DFT results

rhombohedral germanium telluride / PBE (remark: without LO-TO splitting) / top zone-centre optical mode 138 cm⁻¹; vs lab value: highest zone-centre phonon = 123 cm⁻¹ (rhombohedral, A1 mode, Raman)
WMo3S8 in Cm, +1.5% uniaxial strain along [001] / PBE+D3(BJ) (remark: without LO-TO splitting) / top zone-centre optical mode 465 cm⁻¹
B2 ScAl in Pm$\bar{3}$m, cubic, +4.5% (111) biaxial strain, out-of-plane dimension fixed / PBE (remark: without LO-TO splitting) / top zone-centre optical mode 274 cm⁻¹
2H-silicon / PBEsol (remark: without LO-TO splitting) / top zone-centre optical mode 503 cm⁻¹; vs lab value: highest zone-centre phonon = 516 cm⁻¹ (4-layer polytype, powder, Raman at room temperature)
MgCdZnO$_{3}$ (magnesium cadmium zinc oxide) in P3m1, trigonal, uniaxial ε_[1$\bar{1}$00] = +1.5%, ε$_{⊥}$ = 0 / CHGNet 0.3.0 (machine-learned potential) (remark: without LO-TO splitting) / top zone-centre optical mode 522 cm⁻¹
ordered BaPd$_{2}$P$_{0.5}$As$_{1.5}$ in P4mm, tetragonal / PET-OMat-S (machine-learned potential) (remark: without LO-TO splitting) / top zone-centre optical mode 269 cm⁻¹
anti-NiAs-type niobium nitride, +2.4% uniaxial strain parallel to [0001] / r²SCAN (remark: without LO-TO splitting) / top zone-centre optical mode 640 cm⁻¹
rock-salt sodium iodide, -3% uniaxial strain parallel to [111] / MACE-MPA-0 (machine-learned potential) (remark: without LO-TO splitting) / top zone-centre optical mode 103 cm⁻¹; vs lab value: NaI (Fm-3m): highest zone-centre phonon = 115 cm⁻¹ (film, far-infrared transmission)
ordered Ga$_{0.4}$Al$_{0.6}$P$_{0.8}$As$_{0.2}$ in R3m, rhombohedral / PET-OMAD-S (machine-learned potential) (remark: without LO-TO splitting) / top zone-centre optical mode 448 cm⁻¹
Lu$_{2}$ScAlO$_{6}$ (lutetium scandium aluminum oxide) in P4/mmm, tetragonal / MACE-MPA-0 (machine-learned potential) (remark: without LO-TO splitting) / top zone-centre optical mode 857 cm⁻¹
ordered W$_{0.625}$Mo$_{0.375}$ in P2, monoclinic / EAM (force field) (remark: without LO-TO splitting) / top zone-centre optical mode 275 cm⁻¹
trigonal Te in P3221, -3% uniaxial strain along [1-100] / PBE+D3(BJ) (remark: without LO-TO splitting) / top zone-centre optical mode 127 cm⁻¹; vs lab value: unstrained Te (crystalline tellurium (helical chains), P3121): highest zone-centre phonon = 144 cm⁻¹ (Raman spectroscopy)
PbAsO$_{3}$ in Fm$\bar{3}$m, cubic, external pressure of 4 GPa / PBEsol (remark: without LO-TO splitting) / top zone-centre optical mode 618 cm⁻¹
MgHfSi$_{2}$O$_{7}$ in C2, monoclinic / PBE (remark: without LO-TO splitting) / top zone-centre optical mode 1116 cm⁻¹
zinc chloride (ZnCl$_{2}$), ultrathin sheet, in-plane ε$_{xx}$ = ε$_{yy}$ = -2% / PBE (remark: without LO-TO splitting) / top zone-centre optical mode 283 cm⁻¹
CsPbBr$_{2}$I in Pmmm, orthorhombic / PET-MAD-S 1.6 (machine-learned potential) (remark: without LO-TO splitting) / top zone-centre optical mode 136 cm⁻¹